Computed values

Crystal, Symmetry, Case, Theory, Remark, Result, experiment
Cs3NbO4, Imm2, -, HSE06 hybrid DFT, doubtful, hole mass (harmonic mean over directions) 5.143 m_e, -
CoIrAgAl3, I4/mmm, -, GGA-PBEsol, -, elastic constant C33 147.4 GPa; elastic constant C44 84.64 GPa; Poisson's ratio (Hill average) 0.334; longitudinal speed of sound in a polycrystal 5.081 km/s; transverse speed of sound in a polycrystal 2.537 km/s; elastic Debye temperature 354.5 K, -
Ba2HgMoO6, "Fm-3m, No. 225", -, r2SCAN meta-GGA, -, mean electron effective mass 2.65 m_e, -
ordered CdSe0.25S0.25Te0.5, "Aem2, No. 39", -, r2SCAN meta-GGA, -, bulk modulus 48 GPa, -
YRh2P2, P4/nmm, "+2% uniaxial strain along [001], other dimensions held", EV93, -, density of states within about 0.2 eV of the Fermi level 0.502 states/eV per atom, -
KCu4Bi3, P4/mmm, -, GGA-PBEsol, -, density of states within about 0.2 eV of the Fermi level 0.256 states/eV per atom, -
PbSn4Se5, "C2/m, No. 12", -, rSCAN, doubtful: it includes the strain energy of another functional's geometry, formation energy -0.47 eV/atom, -
LiLa2AuO2Te2, "P-4m2, No. 115", -, GGA-PBEsol, doubtful, mean electron effective mass 4.43 m_e, -
WMo2TiSe8, "P3m1, No. 156", +1.2% uniaxial strain parallel to [11-20], rVV10, -, volume 21.8 Å³/atom, -
ordered GaP0.2As0.6Sb0.2, "Imm2, No. 44", -, GGA-PBEsol, -, calculated band gap 0.27 eV, -
BiSbSe3, "P2_1/m, No. 11", -, AM05, -, volume 30.5 Å³/atom, -
ordered CdSnSe1.5Te0.5, "P4mm, No. 99", at the lattice parameters of Pb2Sn2Se3Te, GGA-PBEsol, -, density of states within about 0.2 eV of the Fermi level 0.139 states/eV per atom, -
Cd2HgC3N6, "C2/m, No. 12", -, PET-OMAD-S (machine-learned potential), -, formation energy 0.17 eV/atom, -
Ba2Zn2PAsO, "Cm, No. 8", -, SevenNet-0+D3(BJ) (machine-learned potential), -, volume 21.8 Å³/atom, -
CrPt6Sn, "P4/mmm, No. 123", -, MS1, -, formation energy -0.36 eV/atom, -
SrMgSn2Se4, Cmmm, -, r2SCAN meta-GGA, -, lattice constant a 8.432 Å; lattice constant b 11.90 Å; lattice constant c 4.212 Å; density 5.229 g/cm³; mean distance to the nearest neighbour 2.908 Å; shortest distance from Sn to its first shell of neighbours 2.980 Å, -
LaTlS2, R-3m, -, GGA-PBEsol, -, volume 28.0 Å³/atom, -
BiSb3S3Te3, "Pm, No. 6", -, DFT-LDA, doubtful: the gap is so narrow that the bands may be crossed or inverted, calculated smallest direct gap 0.231 eV, -
HfS2, R-3m, -, r2SCAN+rVV10, -, bulk modulus 39 GPa, HfS2 (P-3m1): bulk modulus = 31.9 GPa
Pt2AgCu2, I4mm, -, PET-OMat-S (machine-learned potential), -, volume 14.5 Å³/atom, -
Cu3AgIn5, I-4m2, -, PET-OMat-S (machine-learned potential), -, bulk modulus 58 GPa, -
γ-TeO2, P212121, -2% uniaxial strain along [001], HSE06 hybrid DFT, -, volume 16.2 Å³/atom, unstrained TeO2 (P212121): volume = 15.23 Å³/atom (diffraction)
PdPt2Ni4, "C2/m, No. 12", -, r2SCAN meta-GGA, -, net magnetic moment 0.62 μB/atom, -
ZrTaV4, "I-4m2, No. 119", -, r2SCAN meta-GGA, -, energy relative to the Pmma order 16.77 meV/atom, -
A15 Nb3Sn, Pm-3n, "-3% biaxial strain in the (110) plane, other dimensions held", optB86b-vdW, "doubtful: the cells may differ in a second way, such as a distortion that only some of them made, so their differences needn't come from the stated change", density of states within about 0.2 eV of the Fermi level 1.274 states/eV per atom, -
SiO2, "C2/m, No. 12", -, evGW0@PBEsol, -, calculated smallest direct gap 9.022 eV, "SiO2 (P42/mnm): optical gap = 8.75 eV (single crystal, 290 K, optical absorption threshold)"
Ba2ZnAl, "Imm2, No. 44", -, GGA-PBEsol, "doubtful: the k-mesh, or the interpolation on it, may be too coarse", density of states within about 0.2 eV of the Fermi level 0.746 states/eV per atom; mean Fermi velocity 3.673 10⁵ m/s, -
PdTi, "Pm-3m, No. 221", external pressure of 16 GPa, GGA-PBEsol, -, density of states within about 0.2 eV of the Fermi level 1.423 states/eV per atom; mean Fermi velocity 3.932 10⁵ m/s; elastic constant C11 188.1 GPa; elastic constant C12 263.3 GPa; elastic constant C44 69.67 GPa, -
ScGaO3, C2/c, -, HSE06 hybrid DFT, -, calculated band gap 5.28 eV, -
Cu3Al2GaSe6, C2, -, rVV10, -, lowest optical phonon at the zone centre (negative if imaginary) 23.36 cm⁻¹, -
La4IrO7, "C2/m, No. 12", -4.5% uniaxial strain parallel to [010], r2SCAN meta-GGA, -, longest distance from O to its first shell of neighbours 2.546 Å; mean transverse strain 1.558 %, -
NaLi2CrO4, "I-42m, No. 121", external pressure of 2.5 GPa, TASK, -, net magnetic moment 0.12 μB/atom, -